GGA-PBEsol predicts that rock salt CaO [No. 225] has a computed band gap of 3.54 eV. In the lab, it shows a band gap of 6.9 eV (direct, from optical data).
HSE06 predicts that Al$_{2}$NP [No. 115] (uniaxial strain ∥ [100]: -1.6%) has a computed band gap of 0.00 eV.
WC predicts that MgAgZn [No. 74] has a computed band gap of 0.00 eV.
HSE06 gives Cs$_{2}$K$_{2}$OAt$_{2}$ [No. 139] (at the lattice parameters of Cs$_{2}$Rb$_{2}$OAt$_{2}$) a computed band gap of 2.16 eV.
DD-RSH-CAM gives La$_{2}$CN$_{2}$O$_{2}$ [No. 164] a computed band gap of 5.99 eV.
PBE0 predicts that Ti$_{2}$CN$_{4}$ [No. 164] (at the lattice parameters of Hf$_{2}$CN$_{4}$) has a computed band gap of 2.42 eV.
LDA predicts that RuGa$_{2}$ [No. 70] (+2% biaxial strain parallel to (100)) has a computed band gap of 0.00 eV. When unstrained RuGa2 (Fddd) is measured, the band gap is 0.42 eV.
HSE06 predicts that AlPOSe$_{3}$ [No. 1] has a computed band gap of 2.98 eV.
EV93 gives Rb₃CsHFBr₂ [Pm, #6] a computed band gap of 4.29 eV.
r²SCAN gives δ-TaNO ((001)-plane biaxial strain: -4.5%, cell clamped out of plane) a computed band gap of 2.16 eV. Experimentally, TaNO (phase not stated) has a band gap of 2.4 eV (n-type).
LDA gives W3Ti [P4/mmm] a computed band gap of 0.00 eV.
GW (G₀W₀@r2SCAN) predicts that K3SbTe3 [R3m] has a computed band gap of 1.97 eV.
HSE06+D3(BJ) predicts that 2H-WSe$_{2}$ (strained +3% in shear between [11-20] and [0001]) has a computed band gap of 1.49 eV. Experimentally, unstrained WSe2 (2H, P63/mmc) has a band gap of 1.3 eV (time-resolved ARPES).
HISS gives Bi$_{2}$GeS [No. 122] (at the lattice parameters of Tl$_{2}$GeS) a computed band gap of 0.00 eV.
HSE06 predicts that Ga$_{3}$Al$_{2}$N$_{5}$ [No. 44] has a computed band gap of 3.77 eV. As measured, Al0.4Ga0.6N (alloy, wurtzite, P63mc) has a band gap of 4.22 eV (film, 295 K, optical transmission).
r2SCAN+D3(BJ) gives Ga$_{2}$AlP$_{3}$ [No. 156] a computed band gap of 1.91 eV.
vdW-DF-cx predicts that MgHgSe$_{2}$ [No. 11] has a computed band gap of 0.48 eV.
PBEsol+DMFT gives Sr$_{2}$CoZnO$_{2}$Se$_{2}$ [No. 156] (uniaxial strain ∥ [11-20]: -0.5%) (remark: not the ground state) a computed band gap of 2.35 eV.
r2SCAN+rVV10+SOC predicts that PbHg2ZnS4 [I-42m] (on the lattice of CdHg2ZnS4) has a computed band gap of 0.91 eV.
HISS predicts that VAu7 [Fm-3m] (on the lattice of VRh7) has a computed band gap of 0.00 eV.
optPBE-vdW predicts that InGa$_{6}$N$_{7}$ [No. 160] has a computed band gap of 0.77 eV.
HSE06 gives Pb$_{4}$CGe$_{3}$ [No. 115] a computed band gap of 0.00 eV.
r²SCAN predicts that Sr2TlInBr5Cl [P1] has a computed band gap of 3.92 eV.
HSE06+D3(BJ) predicts that V$_{3}$S$_{2}$ [No. 139] (under 1.5 GPa) has a computed band gap of 0.00 eV.